| crystal | symmetry | system | functional | result | measured |
|---|---|---|---|---|---|
| Pb2Ir4Cu3 | P-3m1, #164 | - | r2SCAN | crystal density 16.31 g cm⁻³; mean NN distance 2.627 Å; unit-cell edge length a 4.334 Å; unit cell dimension c 8.600 Å; average of the 8 shortest interatomic distances from the Pb site 2.729 Å | - |
| NaBeAs | P63/mmc | - | r2SCAN | crystal density 3.188 g cm⁻³; mean NN distance 2.508 Å; unit-cell edge length a 3.813 Å; unit cell dimension c 8.846 Å; average of the 3 shortest interatomic distances from the As site 2.201 Å | density = 3.16 g/cm³ (Ni2In type, directly measured density), a = 3.82, c = 8.948 Å (single crystal, powder and single-crystal diffraction) |
| Al3CuRu2 | P3m1, #156 | - | r2SCAN | crystal density 6.883 g cm⁻³; mean NN distance 2.589 Å; unit-cell edge length a 2.775 Å; unit cell dimension c 12.54 Å; average of the 12 shortest interatomic distances from the Ru site 2.693 Å | - |
| Al3Rh2Ta | P4mm, #99 | - | r2SCAN | crystal density 8.932 g cm⁻³; mean NN distance 2.566 Å; unit-cell edge length a 2.986 Å; unit cell dimension c 9.752 Å; average of the 12 shortest interatomic distances from the Rh site 2.742 Å | - |
| Ba5TeSe4 | Immm, #71 | - | r2SCAN | crystal density 4.916 g cm⁻³; mean NN distance 3.325 Å; unit-cell edge length a 4.751 Å; b lattice parameter 6.749 Å; unit cell dimension c 23.81 Å; average of the 6 shortest interatomic distances from the Te site 3.442 Å | - |
| V3S5Se | P3m1, #156 | - | r2SCAN+D3(BJ) | crystal density 4.073 g cm⁻³; mean NN distance 2.366 Å; unit-cell edge length a 3.195 Å; unit cell dimension c 18.08 Å; average of the 6 shortest interatomic distances from the V site 2.374 Å | - |
| YLaO2H2 | P-4m2, #115 | 1/1 superlattice | r2SCAN | crystal density 5.294 g cm⁻³; mean NN distance 2.339 Å; unit-cell edge length a 3.861 Å; unit cell dimension c 5.509 Å; mean nearest-neighbour (NN) distance of lanthanum for a coordination number of 8 2.415 Å; mean nearest-neighbour (NN) distance of yttrium for a coordination number of 8 2.330 Å | - |
| Nb2GaAlCa2O10 | C2, #5 | - | r2SCAN | crystal density 4.248 g cm⁻³; mean NN distance 1.901 Å; unit-cell edge length a 6.733 Å; b lattice parameter 9.007 Å; unit cell dimension c 7.394 Å; angle between the a and c axes of the conventional cell 114.3 ° | - |